Computed values

We ran vdW-DF2 on Pt at the Co position (site 1 of 2) in TaWCo6 [P-6m2] (16.7% Pt doping) and found that its density of states within about 0.4 eV of the Fermi level is 0.750 states/eV per atom, its spin polarisation near the Fermi level is -12.89 %, its net spin moment of the cell is 1.845 μB and its largest spin moment on one atom is 0.509 μB.
When Pt2GeSi [P21/m] is calculated with DFT (PBE), the volume is 16.2 Å³ per atom.
We ran r2SCAN meta-GGA on the (110) surface of TiVGe4 [F222] (4.2 Å film) and found that its work function is 4.52 eV.
When CuBiSCl2 [Cmcm] is calculated with PBEsol+D3(BJ), the computed widest gap near the Fermi level is 0.640 eV and the computed gap between filled and empty levels is 0.640 eV. As measured, it has an optical gap of 1.25 eV (at an unstated temperature, by diffuse reflectance, on a polycrystalline sample).
We ran DFT (PBEsol) on the anatase HfO2(001) surface (film 13.1 angstroms in thickness) and found that its ionization potential is 5.93 eV.
We ran DFT (PBEsol) on TiCrC2 [R-3m] and found that its volume is 8.9 Å³ per atom.
When a neutral Te antisite on the Sn site (site 1 of 3) in Sn4S5Te3 [Cm] (supercell of 24 atoms) is calculated with DFT (PBEsol), the mean outward shift of the defect site's first shell of neighbours is 0.049 Å and the largest shift of a host atom is 0.106 Å.
We ran PBE+D3(BJ) on BiSb3Se3Te3 [Cm] and found that its lattice constant a is 7.230 Å, its lattice constant b is 4.174 Å and its lattice constant c is 19.53 Å.
We ran PET-OMat-S+D3(BJ) (machine-learned potential) on SiGe5N8 [R-3m] and found that its bulk modulus is 227 GPa.
When the (100) surface of tetragonal LaOCl [P4/nmm] (12.4 Å film) is calculated with PET-OMat-S (machine-learned potential), the surface energy is 0.59 J/m².
We ran RPBE on the Co2Pd(11-20) surface [P-3m1] (film 6.6 angstroms in thickness) and found that its density of states within about 0.2 eV of the Fermi level is 1.051 states/eV per atom, its spin polarisation near the Fermi level is -68.53 % and its largest spin moment on one atom is 2.002 μB.
We ran MACE-MPA-0+D3(BJ) (machine-learned potential) on the neutral Cd vacancy in H2CdGeO4 [Pm] (32-atom supercell, referenced to the pure elements) and found that its formation energy is 3.94 eV.
When GeSiO4 [Cmmm] is calculated with PET-MAD-S 1.6+D3(BJ) (machine-learned potential), the volume is 8.5 Å³ per atom.
When the FeSbAs(100) surface [Pmn21] (film 4.5 angstroms in thickness) is calculated with DFT (PBEsol) (remark: doubtful), the density of states within about 0.2 eV of the Fermi level is 1.168 states/eV per atom.
When a 2D slab of GeSb2Te4 [R3m] (1L nanosheet) is calculated with HSEsol, the computed smallest direct gap is 0.714 eV.
We ran DFT (PBEsol) on CdMg3S2Se2 [Cmm2] and found that its density is 3.412 g/cm³, its mean distance to the nearest neighbour is 2.495 Å, its lattice constant a is 8.244 Å, its lattice constant b is 8.255 Å, its lattice constant c is 5.826 Å and its mean distance from Mg to its 4 nearest neighbours is 2.508 Å.
When the (010) surface of MgSb2 [P21/m] (6.0 Å film) is calculated with optB88-vdW, the density of states within about 0.2 eV of the Fermi level is 0.346 states/eV per atom.
We ran rev-vdW-DF2 on the neutral Sn vacancy in SnGeSe2 [Pmc21] (supercell of 32 atoms) and found that its mean outward shift of the defect site's first shell of neighbours is 0.063 Å and its largest shift of a host atom is 0.269 Å.
We ran DFT (PBEsol) on ZrTiSi2 [Pmc21] and found that its formation energy is -0.90 eV per atom.
We ran PET-OMat-S (machine-learned potential) on the Mn2NiAu(110) surface [P4/mmm] (film 6.3 angstroms in thickness) and found that its surface energy is 1.36 J/m².
We ran SevenNet-0 (machine-learned potential) on WMo6 [R-3] (remark: without LO-TO splitting) and found that its highest zone-center phonon frequency is 165 cm⁻¹.
When the Ni2Cu3(001) surface [C2/m] (film 11.8 angstroms in thickness) is calculated with DFT (PBEsol), the work function is 4.65 eV.
We ran DFT (PBEsol) on the MnCoPdNi(110) surface [Pmm2] (film 6.3 angstroms in thickness) and found that its mean distance to the nearest neighbour is 2.442 Å, its distance between the film's outermost nuclei is 4.500 Å and its shortest distance between two atoms is 2.368 Å.
We ran DFT (PBEsol) on TaNbV2O10 [P4] and found that its lattice constant a is 6.793 Å and its lattice constant c is 4.002 Å.
We ran r2SCAN meta-GGA on the Li2AuGa(110) surface [F-43m] (film 6.5 angstroms in thickness) and found that its surface energy is 0.92 J/m².
When the In2Ga2AlAs5(11-20) surface [R3m] (film 4.2 angstroms in thickness) is calculated with HSEsol, the computed band gap is 2.27 eV.
We ran DFT (PBEsol) on TaAsO5 [C2/c] and found that its computed band gap is 3.42 eV.
We ran SevenNet-0 (machine-learned potential) on the neutral W vacancy in WB [C2/c] (B-rich limit, 32-atom supercell) and found that its formation energy is 0.09 eV.
We ran DFT (PBEsol) on the Ta2O5(100) surface [Pmmn] (film 9.6 angstroms in thickness) and found that its mean distance to the nearest neighbour is 1.916 Å, its distance between the film's outermost nuclei is 8.609 Å and its shortest distance between two atoms is 1.858 Å.
When the zinc-blende ZnS(110) surface (film 9.5 angstroms in thickness) is calculated with HSE06 hybrid DFT, the electron affinity is 3.07 eV. In experiments on it, the electron affinity is 3.8 eV ((110) face, photoemission ionisation energy minus band gap).
We ran PBE+D3(BJ) on a 2D slab of Sb2Te3 [R-3m] (2 layers thick) and found that its electron affinity is 4.24 eV.
When the (11-20) surface of CdHgS2 [P3m1] (4.2 Å film) is calculated with DFT (PBEsol), the computed band gap is 1.89 eV.